First-principles data

* AuPt in P4/mmm, (110) biaxial strain, ε = -0.5%: PET-OMAD-S (machine-learned potential) frequency of the lowest Γ-point optical mode (negative values denote imaginary frequencies) 105.8 1/cm
* Ga2Al3P3As2 in R3m, -0.75% biaxial strain in the (0001) plane: PET-OMat-S (machine-learned potential) volume 21.7 A^3/atom
* wurtzite CdO, (11-20) biaxial strain, ε = +2%: PBE+D3 volume 16.9 A^3/atom [experiment: unstrained CdO (Fm-3m): volume 12.94 Å³/atom (diffraction)]
* Cd4HgS5 in P3m1, ordered P3m1 structure with 20% unlike-atom pairs: PBEsol a 4.138 Å, unit cell dimension c 33.66 Å, ρ 5.393 g/cm^3, mean nearest-neighbor separation 2.529 Å [experiment: Cd4HgS5 (phase not stated): density 5.492 g/cm³ (orthorhombic, calculated from X-ray cell)]